DFT results

r2SCAN gives a neutral Co-on-Pt antisite (site 4 of 4) in CoPt4Ni3Si8 (Pm) (32-atom cell, from the pure elements) a formation energy of 0.50 eV. r2SCAN predicts that Ga at the B position (Ga_B) in cubic boron arsenide (F-43m, No. 216) (1 in 16) has a calculated maximum bandgap in the neighbourhood of the Fermi energy of 1.309 eV and a calculated electronic gap between occupied and empty levels of 1.309 eV. Experimentally, undoped BAs (zincblende, F-43m) has a band gap of 1.83 eV (single crystal, UV-Vis transmission).